DFT results

Q: What does HSE give for MgLaIrGe2 in #119 (under uniaxial strain of +1.2% in the [001] direction)?
A: The calculated band gap is 0.00 eV.

Experimentally, unstrained Co0.25Pt0.75 (Pm-3m) has a saturation moment per atom of 0.7 μB.
Q: What does vdW-DF-cx give for L12-ordered CoPt3 (+2% equibiaxial strain in (110))?
A: The net spin moment is 0.70 μB/atom.